Calculated properties

Task: estimate the PET-OMat-S (machine-learned potential) result for orthorhombic MnCoNi<sub>2</sub> (space group Pmm2, No. 25) (-3% biaxial strain in the (001) plane).
Answer: cell volume per atom 10.9 Å³ per atom

Task: estimate the PBEsol result for tetragonal HfZrSi<sub>2</sub>O<sub>8</sub> (space group I-4m2, No. 119) (-1% biaxial strain in the (110) plane).
Answer: lattice parameter a 6.596 Å, unit-cell edge length c 5.914 Å, D<sub>calc</sub> 5.860 g/cm³, mean nearest-neighbor separation 1.709 Å, minimum first-shell coordination distance d<sub>min</sub> of O 1.627 Å and largest O–ligand distance in the first coordination shell 1.628 Å

Q: What does PBEsol give for orthorhombic Ni<sub>2</sub>AgCuAl<sub>2</sub> (space group Amm2, No. 38) (+3.6% biaxial strain in the (001) plane)?
A: The cell volume per atom is 15.7 Å³ per atom.

Q: What does PBE give for tetragonal ordered Ba<sub>0.5</sub>Ca<sub>0.5</sub>O (space group P4/mmm, No. 123) (remark: without LO-TO splitting)?
A: The top zone-centre optical mode is 351 1/cm.

Task: estimate the PBE result for MgZnIn4O8 (space group F-43m) (on the lattice of CdZnIn4O8).
Answer: mean nearest-neighbor separation 2.140 Å and Mg-site bond length averaged over the 4 nearest neighbours 2.101 Å

Task: estimate the MACE-MPA-0 (machine-learned potential) result for trigonal GeTa<sub>2</sub>C<sub>2</sub>Sn (space group P3m1, No. 156).
Answer: cell volume per atom 16.8 Å³ per atom

Q: What does r2SCAN+D3(BJ) give for tetragonal YOBiS<sub>2</sub> (space group P4/nmm, No. 129) (remark: without LO-TO splitting)?
A: The top zone-centre optical mode is 532 1/cm.

Q: What does r²SCAN give for cubic TiLi<sub>2</sub>Al (space group Fm-3m, No. 225)?
A: The bulk modulus B<sub>0</sub> is 62 GPa.

Task: estimate the PBEsol result for AlAs.
Answer: average ε<sub>∞</sub> 9.597
In the lab, it shows an electronic permittivity of 8.16 (300 K).

Task: estimate the PBE result for orthorhombic Sc<sub>2</sub>InN<sub>3</sub> (space group Immm, No. 71) (-2.4% uniaxial strain along [100]).
Answer: conduction-band effective mass 0.41 m0

Task: estimate the LDA result for orthorhombic BaSrRu<sub>2</sub>O<sub>6</sub> (space group Imm2, No. 44).
Answer: electronic DOS in a window of about ±0.2 eV centered on the Fermi energy 0.673 states/eV per atom, spin polarization ratio near the Fermi energy -4.54 % and largest local magnetic moment (spin contribution) 0.796 μ_B

Task: estimate the HSE06@PBE result for trigonal ordered GaTe<sub>0.5</sub>Se<sub>0.5</sub> (space group P-3m1, No. 164).
Answer: computed energy band gap 0.99 eV
In experiments on GaTe0.5Se0.5 (alloy, monoclinic, C2/m), the band gap is 1.8 eV (nanostructure, photoluminescence).

Q: What does rVV10 give for AlBNSb (space group P-6m2) (on the lattice of AlBNAs) (remark: doubtful: it relaxed to a cell whose proportions differ from the given one's by over 8%)?
A: The minimum optical phonon frequency ω<sub>min</sub> at the Γ point (imaginary modes negative) is -359.8 1/cm.

Task: estimate the PBE result for Pt2GePb (space group Pmn21).
Answer: cell volume per atom 19.5 Å³ per atom

Q: What does r²SCAN give for GaAl2B2As5 (space group Imm2) (-1% uniaxial strain along [100])?
A: The conduction-band effective mass is 0.35 m0.

Task: estimate the PBEsol result for monoclinic InGaO<sub>3</sub> (space group Cm, No. 8) (+0.8% uniaxial strain along [001]).
Answer: lattice parameter a 12.13 Å, b lattice parameter 3.174 Å, unit-cell edge length c 6.474 Å, D<sub>calc</sub> 6.455 g/cm³, mean nearest-neighbor separation 1.956 Å and minimum first-shell coordination distance d<sub>min</sub> of O 1.870 Å

Q: What does PBE+SOC give for orthorhombic TaNi<sub>3</sub>Cu<sub>3</sub>Ga (space group Pmmm, No. 47) (-1.6% uniaxial strain along [100])?
A: The electronic DOS in a window of about ±0.2 eV centered on the Fermi energy is 1.026 states/eV per atom.

Task: estimate the LDA result for cubic CsKMoF<sub>6</sub> (space group F-43m, No. 216).
Answer: cell volume per atom 16.8 Å³ per atom

Q: What does rigid-ion Morse (force field) give for SnGe2O6 (space group C222) (at 8 GPa)?
A: The cell volume per atom is 12.6 Å³ per atom.

Q: What does PBE give for lonsdaleite Ge (+2.4% biaxial strain in the (0001) plane)?
A: The cell volume per atom is 25.1 Å³ per atom.
In experiments on unstrained Ge (Fd-3m), the volume is 22.63 Å³/atom (diffraction).

Q: What does LDA give for rhombohedral ordered Ga<sub>0.5</sub>Al<sub>0.5</sub>P (space group R3m, No. 160) (+1.2% biaxial strain in the (0001) plane)?
A: The energy relative to the unstrained structure is 3.523 meV atom⁻¹ and the direction-averaged in-plane stress σ<sub>ip</sub> (positive for tension) is 2.324 GPa.

Q: What does PBE give for trigonal ordered Sn<sub>0.5</sub>Ge<sub>0.25</sub>Si<sub>0.25</sub> (space group P3m1, No. 156) (-0.75% biaxial strain in the (0001) plane)?
A: The strain perpendicular to the (0001) plane is 0.286 %.

Task: estimate the PBE result for trigonal ScAlP<sub>2</sub> (space group P3m1, No. 156).
Answer: minimum optical phonon frequency ω<sub>min</sub> at the Γ point (imaginary modes negative) 76.37 1/cm

Task: estimate the PBEsol result for AgGaSn2O6 (space group R3).
Answer: cell volume per atom 11.8 Å³ per atom

Q: What does PBE give for rhombohedral Sc<sub>2</sub>AlGaO<sub>6</sub> (space group R-3, No. 148) (at 15 GPa)?
A: The harmonic average of the effective mass of holes over crystal directions is 1.095 m0.

Task: estimate the PET-OMat-S (machine-learned potential) result for orthorhombic RhCu (space group Cmmm, No. 65).
Answer: minimum optical phonon frequency ω<sub>min</sub> at the Γ point (imaginary modes negative) -74.61 1/cm

Q: What does PET-MAD-S 1.6 (machine-learned potential) give for TiTa2Si6 (space group C222) (-1% uniaxial strain along [010])?
A: The energy relative to the unstrained structure is 1.359 meV atom⁻¹ and the uniaxial normal stress (compression negative) is -3.072 GPa.

Task: estimate the PBE result for rhombohedral Mn<sub>3</sub>FeSi<sub>4</sub> (space group R3, No. 146) (+4.5% shear strain between [0001] and [11-20]).
Answer: electronic DOS in a window of about ±0.2 eV centered on the Fermi energy 0.986 states/eV per atom

Q: What does PBE give for kesterite-type Cu<sub>2</sub>HgSnS<sub>4</sub>?
A: The D<sub>calc</sub> is 5.422 g/cm³, the mean nearest-neighbor separation is 2.372 Å, the lattice parameter a is 5.593 Å, the unit-cell edge length c is 11.25 Å and the Hg-site bond length averaged over the 4 nearest neighbours is 2.594 Å.
In experiments on Cu2HgSnS4 (tetragonal, I-42m), the density is 5.66 g/cm³ (from X-ray cell).

Q: What does PW91 give for Sc5In3N8 (space group Pmm2) (+2.4% uniaxial strain along [010], other dimensions held)?
A: The conduction-band effective mass is 0.33 m0.

Task: estimate the TPSS result for Pt4GeSi3 (space group Cmc21) (-1% biaxial strain in the (001) plane).
Answer: electronic DOS in a window of about ±0.4 eV centered on the Fermi energy 0.251 states/eV per atom

Q: What does PBEsol give for trigonal ordered Ga<sub>0.5</sub>Al<sub>0.5</sub>Sb (space group P3m1, No. 156) (+2% biaxial strain in the (11-20) plane)?
A: The energy relative to the unstrained structure is 7.595 meV atom⁻¹ and the direction-averaged in-plane stress σ<sub>ip</sub> (positive for tension) is 2.077 GPa.